Computed values

orthorhombic ordered SrMn2Si1.5Ge0.5 (#38), under an applied pressure of 4 GPa by r2SCAN (remark: doubtful: the run may have ended in a false, metastable or unconverged electronic or spin state) → DOS within ~0.2 eV of EF 0.490 states/eV per atom, spin polarisation in the vicinity of the Fermi level -28.85 %, maximum local spin moment 2.596 μ_B
orthorhombic Ag2CdSnSe2Te2 (#40) by r2SCAN → calculated band-gap energy 0.0 eV
trigonal WTiCrC3 (#156) by HSE06 → DOS within ~0.4 eV of EF 0.336 states/eV per atom, spin polarisation in the vicinity of the Fermi level 18.35 %, maximum local spin moment 0.344 μ_B
orthorhombic CrFeH (#51), +1.5% equibiaxial strain in (100), other strain components zero by HSE06 → DOS within ~0.2 eV of EF 0.509 states/eV per atom
Pb2ZnHgTe4 (P2/m), at 3 GPa by GAM → DOS within ~0.2 eV of EF 0.254 states/eV per atom
hexagonal SnSSe (#186), +3% equibiaxial strain in (0001), other strain components zero by rev-vdW-DF2 → strain energy 17.28 meV per atom, average of the two in-plane principal stresses (tension taken as positive) 3.542 GPa
cubic WMnFeZn (#216), at the lattice parameters of WMnFeAl by PBEsol+SOC → DOS within ~0.2 eV of EF 0.933 states/eV per atom, maximum local spin moment 0.634 μ_B, maximum absolute m_orb over all atomic sites 0.027 μ_B
monoclinic CdSr2O3 (#15) by PBEsol (remark: doubtful) → orientationally averaged effective hole mass (harmonic average) 1.518 m0
monoclinic Hf4Co2NiPt (#6), under an applied pressure of 5 GPa by r2SCAN → unit cell dimension a 5.149 angstrom, b-axis length 4.090 angstrom, unit-cell parameter c 6.396 angstrom, mass density 14.12 g/cm^3, mean nearest-neighbour distance 2.613 angstrom, shortest Ni nearest-neighbour distance 2.635 angstrom
orthorhombic TaV2 (#65), -0.8% uniaxial deformation along [100] by SOGGA → DOS within ~0.2 eV of EF 1.579 states/eV per atom
triclinic C18H10Cl2O2S2 (#2) by LDA → calculated direct gap Eg,dir 1.240 eV [observed: optical gap = 2.08 eV (295 K, optical spectroscopy)]
cubic ordered Zr0.5Ti0.5Ta6W (#202) by PBEsol → mean atomic volume 18 Å³/atom
hexagonal LaFe3Ge2 (#194), spin-polarized, FM by r2SCAN → mean atomic volume 17 Å³/atom
trigonal diiron silicide (#164), +1% isotropic strain within the (0001) plane by HSE06 → DOS within ~0.2 eV of EF 0.353 states/eV per atom, spin polarisation in the vicinity of the Fermi level -26.44 %, maximum local spin moment 2.981 μ_B
RbIF (I4/mmm) by r2SCAN → stiffness matrix element C33 67.38 GPa, stiffness matrix element C44 0.63 GPa
trigonal CaZn7O8 (#156) by r2SCAN+rVV10 → me* 0.22 m0
hexagonal Ni5Cu (#187), +1.5% isotropic strain within the (0001) plane by PBEsol → unit cell dimension a 2.490 angstrom, unit-cell parameter c 12.01 angstrom, mass density 9.190 g/cm^3, mean nearest-neighbour distance 2.452 angstrom, shortest Cu nearest-neighbour distance 2.490 angstrom, longest Cu–neighbour distance in the first coordination sphere 2.502 angstrom
rhombohedral CdZn6Se7 (#160), -0.75% isotropic strain within the (0001) plane by r2SCAN → calculated direct gap Eg,dir 1.421 eV
monoclinic C34H24S2 (#15) by SCAN+rVV10 → formation enthalpy 0.0 eV per atom
orthorhombic Zn2HgSSe2 (#36) by r2SCAN → mean atomic volume 24 Å³/atom
rhombohedral zinc aluminum selenide (#166), +1% isotropic strain within the (0001) plane by HSE06+D3 → unit cell dimension a 3.879 angstrom, unit-cell parameter c 38.57 angstrom, mass density 4.314 g/cm^3, mean nearest-neighbour distance 2.390 angstrom, shortest Al nearest-neighbour distance 2.293 angstrom, longest Al–neighbour distance in the first coordination sphere 2.471 angstrom [observed: unstrained ZnAl2Se4 (chalcopyrite type, I-4): density = 4.37 g/cm³]
PuGa3 (Pm-3m) by TM → DOS within ~0.4 eV of EF 1.045 states/eV per atom, maximum local spin moment 5.154 μ_B
orthorhombic LaTiNO2 (#24), +3% isotropic strain within the (001) plane by PBEsol → strain energy 25.11 meV per atom, average of the two in-plane principal stresses (tension taken as positive) 10.82 GPa
Ti4TaGe5 (P4/mmm) by SCAN (remark: doubtful) → n at 193 nm 1.587